First-principles data

LiBaF3 in Pm-3m, neutral Li interstitial, 40-atom cell, from the pure elements
functional: SevenNet-l3i5 (machine-learned potential)
ΔE$_f$: 1.20 eV

B1 N1 in Fmm2, #42, C atom occupying a N lattice site (C$_{\mathrm{N}}$), +0.75% biaxial strain in the (010) plane, 1/12 doping
functional: r2SCAN
remark: doubtful: it includes the strain energy of another functional's geometry
ΔE$_{sub}$: 4.14 eV

(11$\bar{2}$0)-oriented Bi1 Te2 Tl1 surface in R$\bar{3}$m, #166, d$_{slab}$ = 9.0 Å
functional: HSE06@PBE
calculated lowest direct bandgap: 1.324 eV

(100)-oriented ordered Sn$_{0.5}$Ge$_{0.5}$ surface in Fmmm, #69, d$_{slab}$ = 11.0 Å
functional: LDA
remark: doubtful
DOS within ~0.2 eV of E$_F$: 0.514 states/eV per atom

Se2 Sn1 Te2 Zr1 in Pm, #6
functional: PBEsol
remark: doubtful: it includes the strain energy of another functional's geometry
formation energy from the elements: -0.63 eV atom⁻¹

Ge7Si in R3m, As substituting for Ge (site 3 of 7), 1 in 28
functional: r2SCAN
lattice parameter a: 4.006 Å
unit cell dimension c: 39.17 Å
mean dopant-site bond length (CN = 4): 2.506 Å
change in average atomic volume: 1.171 %

ordered Sn$_{0.25}$Ge$_{0.75}$ in P3m1, #156
functional: PET-OMat-S (machine-learned potential)
volume per atom: 27.1 Å³/atom

(100)-oriented Al4 Ba1 surface in I4/mmm, #139, d$_{slab}$ = 9.1 Å
functional: PBE
work function φ: 3.47 eV

ordered W$_{0.5}$Mo$_{0.5}$O$_3$ in P4cc, #103, P atom occupying an O lattice site (P$_{\mathrm{O}}$) (next to 1 W), site fraction 1/24
functional: r2SCAN
remark: doubtful: the moment doesn't fit the electron count, so bands are partly filled on this k-mesh
cell spin magnetic moment: 1.445 μB
largest single-site spin moment (m$_{max}$): 0.678 μB

Al1 As1 Bi1 Ga1 in R3m, #160, neutral Ga-on-As antisite (Ga$_{\mathrm{As}}$), 28-atom host supercell
functional: PBE+D3
DOS within ~0.4 eV of E$_F$: 0.209 states/eV per atom

Fe1 In1 Li2 O4 in F222, #22, Ti atom occupying a Fe lattice site (Ti$_{\mathrm{Fe}}$), site fraction 1/4
functional: PBE
lattice parameter a: 6.010 Å
cell length b: 6.008 Å
unit cell dimension c: 9.251 Å
mean dopant-site bond length (CN = 6): 2.016 Å
change in average atomic volume: 0.800 %

(001)-oriented bcc Cr surface, d$_{slab}$ = 8.5 Å
functional: MEAM (force field)
surface energy σ: 2.35 J m⁻²
observed: Cr (Im-3m): mean surface energy 2.3 J/m² (solid-vapor, at the melting point)

(11$\bar{2}$0)-oriented C2 Si1 V1 surface in P3m1, #156, d$_{slab}$ = 6.2 Å
functional: LDA
DOS within ~0.2 eV of E$_F$: 0.469 states/eV per atom

(010)-oriented In1 Te1 surface in C2/m, #12, d$_{slab}$ = 8.9 Å
functional: PBEsol
surface energy σ: 0.28 J m⁻²

Br5 Cl1 Cs1 Pd1 Rb1 in Imm2, #44
functional: r2SCAN
formation energy from the elements: -1.31 eV atom⁻¹

Bi2 Se1 Te2 in R$\bar{3}$m, #166, nanosheet, 2-layer-thick film
functional: revPBE+D3
calculated E$_{gap}$: 0.56 eV
observed: bulk Bi2 Se1 Te2 (kawazulite, rhombohedral tetradymite-type, R-3m): band gap 0.28 eV (295 K, infrared transmission)

(010)-oriented ordered Ga$_{0.5}$Al$_{0.5}$N surface in Cm, #8, d$_{slab}$ = 6.3 Å
functional: HSE06@PBE
ionization potential (IP): 6.75 eV

As3 Ga1 In5 Sb3 in Cm, #8
functional: r2SCAN
formation energy from the elements: -0.29 eV atom⁻¹

N1 Zr1 in P6$_3$/mmc, #194, Hf atom occupying a Zr lattice site (Hf$_{\mathrm{Zr}}$), Hf doping level: 12.5%
functional: PBEsol
DOS within ~0.4 eV of E$_F$: 0.265 states/eV per atom

Cr1 Pt1 Sb2, (10$\bar{1}$0)-oriented slab, roughly 7 Å in thickness, outermost Sb sites occupied by Bi
functional: PBEsol
work function φ: 4.35 eV

Ge1 I2 in R$\bar{3}$m, #166, nanosheet, 2-layer-thick film
functional: PBE0@PBE
CBM depth below vacuum: 3.12 eV

In1 P1, (110)-oriented slab, slab thickness of about 8 Å
functional: PBEsol
ionization potential (IP): 5.25 eV

wurtzite MgTe in P63mc
functional: SevenNet-0 (machine-learned potential)
volume per atom: 34.6 Å³/atom
observed: volume 32.42 Å³/atom (diffraction)

Co2 Pd1 in P$\bar{3}$m1, #164
functional: RPBE
calculated E$_{gap}$: 0.00 eV

Li2 Nb1 O6 Ta1 in C2, #5
functional: B3LYP
calculated E$_{gap}$: 5.65 eV

Ti3Ta2NbC6 in P2/m
functional: AM05
remark: doubtful: it includes the strain energy of another functional's geometry
formation energy from the elements: -0.81 eV atom⁻¹

Ba2 Ir1 O4, (001)-oriented slab, with a thickness of about 13 Å, orientation given in the ordered crystal's own axes
functional: PBEsol
work function φ: 2.07 eV

Co3 Ta1, (0001)-oriented slab, roughly 10 Å in thickness, outermost Co sites occupied by Al
functional: PBE
calculated E$_{gap}$: 0.00 eV

NaMgF3 in Pnma, (001) surface, 10.7 Å film
functional: HSE06@PBE
ionization potential (IP): 9.83 eV

(001)-oriented α-Al surface, d$_{slab}$ = 6.1 Å
functional: RPBE
surface energy σ: 0.89 J m⁻²
observed: Al (fcc, Fm-3m): mean surface energy 1.14 J/m²

MoSi2-type Ti2Pd in I4/mmm
functional: MEAM (force field)
remark: doubtful: it relaxed to a cell whose proportions differ from the given one's by over 8%
volume per atom: 16.1 Å³/atom
observed: volume 16.00 Å³/atom (diffraction)

ordered Bi$_2$Se$_{0.5}$Te$_{2.5}$ in P2/m, #10, nanosheet, 1 layer thick
functional: PBE+D3(BJ)
mean nearest-neighbor separation: 3.063 Å
distance between the outermost atomic planes: 7.575 Å
lattice parameter a: 4.301 Å
cell length b: 7.447 Å